Calculated properties

DFT (r2SCAN) predicts that cubic ScHf₇Os₈ in Pm3̄m has an incompressibility of 230 GPa. DFT (r2SCAN) predicts that monoclinic Na₂MgSc₄Si₈O₂₄ in C2/m has a magnetic moment of 0.0 μB per atom. r2SCAN+rVV10 gives orthorhombic RhH₃ in Cmcm a decomposition energy ΔEd (compound minus competing phases) of 69 meV atom⁻¹ and a total DOS at the Fermi energy of 0.16 per eV per atom. DFT (r2SCAN) predicts that Sr2HfGeO6 in I4/m has a mean atomic volume of 12 A^3/atom. DFT (r2SCAN) gives orthorhombic In₄Se₃ in Pnnm an incompressibility of 28 GPa. DFT (r2SCAN) gives rhombohedral Pt₁₆Sn₁₆S₁₅ in R3 a magnetic moment of 0.0 μB per atom. DFT (r2SCAN) gives orthorhombic Sc₄As₃Te(201) surface in Cmmm a workfunction of 3.7 eV. DFT (r2SCAN) gives hexagonal Ba₄SrLa₃Zn₃TaO₁₅ in P6₃mc a shear modulus of 53 GPa and a Young modulus of 135 GPa. r2SCAN+U predicts that monoclinic Dy₂MoO₆ in C2/c (temperature: 300) has a lattice thermal conductivity along the c axis at 300 K (BTE, r2SCAN+U) of 3.38 W/mK. r2SCAN+U predicts that hexagonal LaCuO₂ in P6₃/mmc has a mean atomic volume of 18 A^3/atom. Experiment gives LaCuO2 (R-3m) a volume of 18.10 Å³/atom (diffraction). B3LYP gives orthorhombic LiAl(CN₂)₂ in Pbcn a mean atomic volume of 10 A^3/atom. r2SCAN+U gives orthorhombic CdVO₃ in Pnma a magnetic moment of 0.2 μB per atom. Experimentally, it has a net moment of 0.2 μB/atom (roughly, at 2 K, by SQUID magnetometry, on a polycrystal).